First-principles data

| formula | symmetry | case | theory | remark | result | expt. |
|---|---|---|---|---|---|---|
| BaC4O4 | I41/amd | - | MS0 | doubtful | electron effective mass 5.02 electron masses | - |
| ordered NiGe0.5Si0.5 | #129 | -1.5% isotropic strain within the (001) plane | TASK | doubtful | density of states within about 0.2 eV of the Fermi level 0.269 states/eV per atom | - |
| Y6Al2CN | P4/mmm | - | SevenNet-0 (machine-learned potential) | - | elastic constant C44 26.76 GPa; Poisson's ratio (Hill average) 0.298; longitudinal speed of sound in a polycrystal 5.162 km/s; transverse speed of sound in a polycrystal 2.767 km/s; elastic Debye temperature 323.9 K | - |
| C3In6N2 | #166 | - | r2SCAN meta-GGA | - | density 6.844 g/cm³; mean distance to the nearest neighbour 2.174 Å; lattice constant a 3.674 Å; lattice constant c 46.88 Å; mean distance from the In site to its first shell of neighbours 2.194 Å | - |
| AsBaSb | #11 | +0.5% uniaxial deformation along [001] | DFT (PBEsol) | - | volume 31 Å³ per atom | - |
| ordered K2Cd0.5Zn0.5Sn | #12 | - | DFT-LDA | - | volume 33 Å³ per atom | - |
| ordered BaMg0.5Hg0.5As2 | #119 | - | WC | - | calculated band gap 0.0 eV | - |
| Ge3Hf5 | #193 | P = 4 GPa | DFT (PBEsol) | - | volume 18 Å³ per atom | - |
| Rb2CaMgSb2 | P-4m2 | - | DFT (PBEsol) | - | bulk modulus 21 GPa | - |
| rutile-type O2Ru | - | -0.5% isotropic strain within the (110) plane | GFN1-xTB (tight binding) | - | volume 10 Å³ per atom | unstrained O2Ru (P42/mnm): volume = 10.45 Å³/atom (diffraction) |
| BiO5Tl2 | #15 | uniaxial [100] strain of -2.25%, laterally clamped | r2SCAN meta-GGA | doubtful | energy relative to the unstrained cell 4.268 meV/atom | - |
| AgAlS2 | #156 | +1% uniaxial deformation along [11-20] | HSE06 hybrid DFT | - | calculated smallest direct gap 2.962 eV; energy relative to the unstrained cell 0.583 meV/atom; uniaxial stress, positive in tension 1.024 GPa | unstrained AgAlS2 (chalcopyrite, I-42d): band gap = 3.13 eV |
| HfNO2Sc | #24 | (001)-plane biaxial strain: +2%, cell clamped out of plane | sX-LDA | - | calculated smallest direct gap 3.468 eV | - |
| Co2GaMn4Si | #115 | - | DFT (PBEsol) | doubtful | lattice constant a 3.950 Å; lattice constant c 5.631 Å; density 8.228 g/cm³; mean distance to the nearest neighbour 2.411 Å; shortest distance from Ga to its first shell of neighbours 2.450 Å; longest distance from Ga to its first shell of neighbours 2.456 Å | - |
| ordered Cd0.125Zn0.875 | #225 | - | GAM | - | volume 17 Å³ per atom | - |
| AgCuFePt | #119 | - | MACE-MPA-0 (machine-learned potential) | - | lowest optical phonon at the zone centre (negative if imaginary) 97.08 cm⁻¹ | - |
| Mg2MnN4P | #42 | - | HISS | - | largest spin moment on one atom 3.627 μB | - |
| Fe7InN2 | #123 | - | N12-SX | - | largest spin moment on one atom 3.087 μB | - |
| CoFeNi14 | #38 | - | optPBE-vdW | - | magnetic moment 0.8 μB per atom | - |
| C4Hf3Ta | #221 | - | DFT-LDA | - | volume 12 Å³ per atom | - |
| MgSn5O6 | P4mm | -1% biaxial strain in the (001) plane | HSE06@PBE | - | calculated band gap 0.7 eV | - |
| Ir5Si3 | #65 | - | PET-OMat-S (machine-learned potential) | - | volume 14 Å³ per atom | - |
| chalcopyrite P2SnZn | - | +1% isotropic strain within the (110) plane | SG4 | - | energy relative to the unstrained cell 1.966 meV/atom; mean in-plane stress, positive in tension 1.482 GPa | - |
| GeO2Sc2 | #139 | - | DFT (PBEsol) | - | volume 15 Å³ per atom | - |
| Fe2WZn | #123 | - | DFT (PBEsol) | - | lowest optical phonon at the zone centre (negative if imaginary) 97.65 cm⁻¹ | - |
| BLaPt3 | #99 | - | AM05 | - | volume 16 Å³ per atom | - |
| post-perovskite MgO3Si | - | - | r2SCAN meta-GGA | - | reflectance at 589 nm 7.615 %; refractive index at 589 nm 1.762; extinction coefficient at 589 nm 0.000; refractive index at 193 nm 1.971; extinction coefficient at 193 nm 0.053 | MgO3Si (clinoenstatite, P21/c): refractive index = 1.66 (at 589 nm) |
| AgCu5Ni2 | #12 | +2% uniaxial deformation along [001] | r2SCAN meta-GGA | - | longest distance from Cu to its first shell of neighbours 2.672 Å; mean transverse strain -0.630 % | - |
| Ni3Ti2 | #63 | uniaxial [100] strain of +3%, laterally clamped | SG4 | - | density of states within about 0.2 eV of the Fermi level 0.796 states/eV per atom; energy relative to the unstrained cell 8.753 meV/atom; uniaxial stress, positive in tension 7.865 GPa | - |
| ordered W0.5Mo0.5PAs | #8 | (010)-plane biaxial strain: +2.25%, cell clamped out of plane | BLYP | - | density of states within about 0.2 eV of the Fermi level 0.181 states/eV per atom | - |
| S2TaTe2Zr | #156 | - | vdW-DF2 | - | density of states within about 0.2 eV of the Fermi level 0.646 states/eV per atom | - |
| Ag3Cu4 | I4/mmm | -3% biaxial strain in the (001) plane, other dimensions held | EAM (force field) | doubtful: it relaxed to a cell whose proportions differ from the given one's by over 8% | energy relative to the unstrained cell 25.68 meV/atom; mean in-plane stress, positive in tension -10.81 GPa | - |